DFT results

GGA-PBEsol gives zinc metasilicate (ZnSiO3) (R3c, no. 161) a mean atomic volume of 8.4 Å^3/atom. When ZnSiO3 (C2/c) is measured, the volume is 11.05 Å³/atom (diffraction). HSE predicts that Mg4BiSbP2O12 (Amm2) has a mean atomic volume of 12.2 Å^3/atom. rev-vdW-DF2 gives antimony triselenide (Sb2Se3) (P-3m1, no. 164) a mean atomic volume of 27.8 Å^3/atom. In the lab, Sb2Se3 (Pnma) shows a volume of 26.92 Å³/atom (diffraction). GGA-PBEsol predicts that CuAu3Ag6 (C2, no. 5) has a mean atomic volume of 16.2 Å^3/atom. r²SCAN predicts that Sc2As (P4/nmm, no. 129) has a mean atomic volume of 19.9 Å^3/atom. PET-OMat-S (machine-learned potential) predicts that CsRb3Se12 (P1, no. 1) has a mean atomic volume of 36.4 Å^3/atom. r²SCAN gives Ti2Al (Pnma, no. 62) a mean atomic volume of 16.5 Å^3/atom. r²SCAN predicts that Ag3AuIn8 (P422, no. 89) has a mean atomic volume of 22.4 Å^3/atom. r²SCAN gives VMoRu (P4/nmm, no. 129) a mean atomic volume of 14.2 Å^3/atom. r²SCAN gives SrAu2Al2 (P4/nmm, no. 129) a mean atomic volume of 21.2 Å^3/atom. HSE06+D3 gives LiH4AsCO3 (P21/c, no. 14) a mean atomic volume of 10.4 Å^3/atom. GGA-PBEsol predicts that Ru3Pt3Ag4Cu4 (P-1, no. 2) has a mean atomic volume of 14.2 Å^3/atom. GGA-PBEsol gives Rb2MgClBr3 (Immm, no. 71) a mean atomic volume of 31.7 Å^3/atom. EAM (force field) gives Cu3Co2Pt4 (C2/m, no. 12) a mean atomic volume of 12.6 Å^3/atom. HISS predicts that Ag2La4HgSn (Pmmm, no. 47) has a mean atomic volume of 29.5 Å^3/atom. SevenNet-l3i5 (machine-learned potential) predicts that Mg2CuAs2O8 (P-1, no. 2) has a mean atomic volume of 12.6 Å^3/atom. PET-OMAD-S (machine-learned potential) predicts that ScTiN (Pnma, no. 62) has a mean atomic volume of 13.8 Å^3/atom. GGA-PBEsol gives SrAg3Ga4 (P4/mmm, no. 123) a mean atomic volume of 20.5 Å^3/atom. Stillinger-Weber (force field) gives Cd4Se3S (Amm2) a mean atomic volume of 29.3 Å^3/atom. r²SCAN gives Hf4TiZn5 (P4/mmm, no. 123) a mean atomic volume of 17.1 Å^3/atom. r²SCAN predicts that Na4Br3Cl (Pm-3m, no. 221) (remark: doubtful: the differences between the cells may be largely numerical noise or rounding) has a mean atomic volume of 24.7 Å^3/atom. PET-OMat-S (machine-learned potential) predicts that ZrNb7Ni (Imm2, no. 44) has a mean atomic volume of 18.0 Å^3/atom. GGA-PBEsol gives BaCo2Si2 (I4/mmm) a mean atomic volume of 17.9 Å^3/atom. r2SCAN+SOC predicts that TaZn3 (P63/mmc) has a mean atomic volume of 14.7 Å^3/atom.